CdHfSi2O7 [#5], -2.4% (100) biaxial strain by HSE06@PBE → calculated smallest direct gap 5.739 eV
WSTe [P-6m2], on the lattice of ReSTe by DFT (LDA) (remark: doubtful: the gap is so narrow that the bands may be crossed or inverted) → calculated smallest direct gap 0.334 eV
CdSnO3 [#155] by DFT-PBE → calculated smallest direct gap 0.538 eV [experimental value: CdSnO3 (Pnma): band gap 3.0 eV (powder)]
TaVO5 [#129] by DFT-HSE06 → calculated smallest direct gap 3.278 eV